Computed values

CuBiPCl in P3m1 was studied in LDA (remark: doubtful: the cell is unstable against strain in DFT), where its second-order elastic constant C44 equals 16.05 GPa and its Poisson's ratio from the Hill-averaged bulk and shear moduli equals 0.363.

Experiment gives unstrained RuAs2 (Pnnm) a volume of 16.61 Å³/atom (diffraction). Within PBE, marcasite-type ruthenium diarsenide in Pnnm (+1.5% uniaxial strain along [010]) is found to have an atomic volume of 17 Å³ per atom.

Within PET-OMat-S+D3(BJ) (machine-learned potential), ordered Hf0.5Zr0.5O2 in P21/m (-1.6% biaxial strain in the (001) plane) is found to have a strain energy per atom of 5.389 meV atom⁻¹ and a mean biaxial stress (tension positive) of -4.975 GPa.

In experiments on NiS (R3m), the volume is 14.02 Å³/atom (diffraction). nickel(II) sulfide in Fm-3m was studied in revTPSS, where its atomic volume equals 13 Å³ per atom.

Within PET-MAD-S 1.6+D3(BJ) (machine-learned potential), ordered GaTe0.25Se0.5S0.25 in P3m1 (-3% biaxial strain in the (0001) plane) is found to have a lowest q = 0 optical phonon frequency ν_opt (minus sign if imaginary) of 18.78 cm⁻¹.

Within PBEsol, C11b tungsten disilicide (+2% uniaxial strain along [001], other dimensions held) is found to have a mean nearest-neighbour (NN) spacing of 2.620 Å, a shortest Si–X distance (X in the first shell) of 2.620 Å and a longest Si bond length in the first coordination shell of 2.671 Å.

Within PBEsol, AgAl7 in C2/m (at 3 GPa) is found to have an atomic volume of 16 Å³ per atom.

Within PBEsol, GeSi4C5 in I-4 (-3% uniaxial strain along [110], other dimensions held) is found to have a calculated energy band gap of 1.1 eV.

Experimentally, GaTe (layered, C2/m) has a band gap of 1.8 eV (0 K). Within HSE06+D3(BJ), ε-gallium telluride is found to have a calculated energy band gap of 0.9 eV.

Within LDA, ordered Cd0.5Zn0.5Te in P-4m2 (remark: without LO-TO splitting) is found to have a highest optical phonon frequency at Γ of 179 cm⁻¹.

ordered Ru2Ge0.5Si0.5 in P-6m2 (at 2 GPa) was studied in MACE-MPA-0 (machine-learned potential), where its atomic volume equals 14 Å³ per atom.

Within rev-vdW-DF2, PtTe2 in P-3m1 (remark: without LO-TO splitting) is found to have a highest optical phonon frequency at Γ of 164 cm⁻¹.

Within r2SCAN, a sheet of WMo3SeTe7 (remark: doubtful) is found to have a work function of 4.6 eV.

TaReS3Se in P3m1 was studied in vdW-DF-C09, where its total magnetic moment per atom equals 0.0 μB/atom.

Within PBE, a sheet of SiPS3 is found to have an E_vac − E_VBM of 5.5 eV.

Within PBEsol, vanadium aluminum carbide MAX phase (-1.2% uniaxial strain along [11-20]) is found to have an atomic volume of 12 Å³ per atom.